DFT results

MnNaP (space group P4/nmm, tetragonal)
functional: HSE06
calculated bandgap energy: 1.65 eV

Rh2Hf2LuSb3 (space group Imm2, orthorhombic)
functional: HSE06
calculated bandgap energy: 0.08 eV

3R-MoSe2
functional: r2SCAN+rVV10
calculated bandgap energy: 1.00 eV
lab value: MoSe2 (R3m): optical gap 1.54 eV (nanostructure, 1 layer, photoluminescence)

Y2CBr2 (space group P-3m1, trigonal)
functional: r2SCAN+rVV10
calculated bandgap energy: 1.11 eV

AgF3 (space group P212121, orthorhombic)
functional: r2SCAN+rVV10
calculated bandgap energy: 0.22 eV

Zn3Pd2Ca (space group P6/mmm, hexagonal)
functional: PBEsol
calculated bandgap energy: 0.00 eV

Mo2NiLi7O10 (space group P1, triclinic)
functional: r2SCAN+U
calculated bandgap energy: 1.32 eV

CaP2O6 (space group I41cd, tetragonal), non-spin-polarized
functional: r2SCAN
calculated bandgap energy: 6.06 eV